Benchmark for Li2CdSnSe4 (Pna21)

Volume: measured: 25.80 Å³/atom (293 K, diffraction) | calculated: r²SCAN+rVV10 25.97 Å³/atom
Band gap: measured: 2.2 eV (powder, diffuse reflectance) | calculated: hybrid DFT (HSE06) 2.51 eV; r²SCAN+rVV10 1.99 eV